Pt3AgAu in Cm | PBEsol | volume 16 Å³/atom
InSbSe in Pm | HSE06+D3 | volume 34 Å³/atom
SnPS3 in R-3 | rev-vdW-DF2 | volume 24 Å³/atom; vs lab value: SnPS3 (P21/c): volume = 22.66 Å³/atom (diffraction)
Pb3CdSeTe3 in Amm2 | HSE06 | volume 32 Å³/atom
LaY2Ag3 in P4/mmm | BEEF-vdW | volume 26 Å³/atom
Ir4Pd5 in I4/mmm | HSEsol | volume 14 Å³/atom
Mn2Ga2Si in P-3m1 | SevenNet-0 (machine-learned potential) | volume 14 Å³/atom
MgRh2Bi4 in R-3m | MACE-MPA-0 (machine-learned potential) | volume 25 Å³/atom